Simulation summary

PBEsol gives trigonal Ge2HfO8Si (P3m1) a volumetric mass density of 3.024 g/cm³, an average distance from each atom to its closest neighbor of 1.697 Å, an a of 5.695 Å, a lattice parameter c of 9.381 Å and an average distance from the Hf site to its 4 nearest neighbors of 1.918 Å.

In experiments on Fe2NiSi (inverse Heusler, Hg2CuTi type, F-43m) at ambient pressure, the saturation moment per atom is 1.025 μB (SQUID magnetometry). PBE predicts that Fe2NiSi (F-43m) (at 20 GPa) has a magnetic moment per atom of 1.1 μ_B/atom.

PBEsol predicts that monoclinic O8PbRu3 (C2/m) has an a of 9.018 Å, a b-axis length of 6.451 Å, a lattice parameter c of 4.663 Å, a volumetric mass density of 7.816 g/cm³, an average distance from each atom to its closest neighbor of 1.957 Å and a conventional unit cell angle β of 90.97 °.

PBEsol gives orthorhombic N4Nb2TaZr (Pmm2) (under biaxial strain of -1.2% in the (001) plane) a volume of 11 Å3/atom.

PBE gives cubic NiPdRh4S8 (F-43m) a volumetric mass density of 5.798 g/cm³, an average distance from each atom to its closest neighbor of 2.304 Å, an a of 9.846 Å and an average distance from the Pd site to its 4 nearest neighbors of 2.334 Å.

PBE+U gives trigonal CaF6NiZn (P-31c) a maximum local spin moment of 1.840 μB.

Experimentally, PtTe2 (P-3m1) has a plasma energy of 3.43 eV (in the basal plane, 10 K, Drude-Lorentz fit to infrared conductivity) and a plasma energy of 3.43 eV (in the basal plane, at 10 K, from infrared reflectivity, on a single crystal). rev-vdW-DF2 gives moncheite (platinum ditelluride) a DOS near E_F (about ±0.2 eV) of 0.423 states/eV per atom, an avg. Fermi velocity v_F of 5.647 10⁵ m/s, a direction-averaged Drude plasma frequency of 4.569 eV, a basal-plane Drude plasma energy ħω_p of 4.729 eV, an intraband plasma energy for polarisation parallel to the c axis of 4.231 eV and a directionally averaged resistivity–mean free path product of 16.96 10⁻¹⁶ Ω m².

LAK gives orthorhombic C2PbSi2Sn (Imm2) (at a pressure of 3 GPa) a DOS near E_F (about ±0.2 eV) of 0.139 states/eV per atom.

PBEsol predicts that Al2AsSb (P-4m2) (+1% biaxial strain in the (001) plane) has a calculated E_gap of 0.7 eV.

Experiment gives LiI (Fm-3m) a = 6 Å (rock salt, X-ray diffraction) and a density of 4.06 g/cm³ (298 K). r2SCAN gives rock-salt lithium iodide an a of 5.995 Å, a volumetric mass density of 4.127 g/cm³, an average distance from each atom to its closest neighbor of 2.997 Å, a minimum first-shell distance around Li of 2.997 Å and a longest center-to-vertex distance in the Li coordination polyhedron of 2.997 Å.

PBEsol gives hexagonal silicon pyrophosphate (SiP2O7) (P6_3/m) (under biaxial strain of +1.5% in the (0001) plane) a total energy per atom referenced to zero strain of 1.741 meV atom⁻¹ and a mean biaxial stress (tension positive) of 2.087 GPa.

PET-OMat-S (machine-learned potential) predicts that orthorhombic B2MnW (Amm2) (remark: without LO-TO splitting) has a top zone-centre optical mode of 732 cm-1.

PBEsol predicts that hexagonal C2CrTa3 (P6_3/mmc) has a volumetric mass density of 13.74 g/cm³, an average distance from each atom to its closest neighbor of 2.268 Å, an a of 3.077 Å, a lattice parameter c of 18.24 Å and an average distance from the Cr site to its 12 nearest neighbors of 2.864 Å.

PBE gives ZrCoH3 (Cmcm) (+1.12% shear strain between [001] and [010]) an average distance from each atom to its closest neighbor of 1.747 Å, a minimum first-shell distance around Co of 1.610 Å and a longest center-to-vertex distance in the Co coordination polyhedron of 1.766 Å.

r2SCAN+rVV10 gives trigonal AlNiPt (P3m1) (remark: doubtful: it includes the strain energy of another functional's geometry) a ΔH_f of -0.4 eV per atom.

PBEsol gives Y2TaNbO8 (P-4m2) (-1% biaxial strain in the (100) plane) a calculated minimum direct band gap of 2.385 eV.